According to r²SCAN, stannite Cu2ZnGeS4 (I-42m, no. 121) (gap: own, wavelength: 589, thickness: 500) has a computed energy of the absorption threshold above the fundamental gap of 0.05 eV, a computed Kane parameter E_p for the transition across the lowest direct bandgap of 1.94 eV, a refractive index at 589 nm of 3.00 and a refractive-index anisotropy at 589 nm of 0.314. As measured, Cu2ZnGeS4 (I-4) has a refractive index of 2.65 (at 886 nm, variable-angle spectroscopic ellipsometry).